Computed values

- L12 Pt3Ag (Pm-3m), +2.4% biaxial strain in the (001) plane: SevenNet-l3i5 (machine-learned potential) atomic volume 16.3 Å3/atom; vs expt.: unstrained Pt3Ag (Pm-3m): volume = 14.83 Å³/atom (diffraction)
- ordered In0.5Ga0.5Sb0.5As0.5 (No. 26): r2SCAN meta-GGA atomic volume 28.6 Å3/atom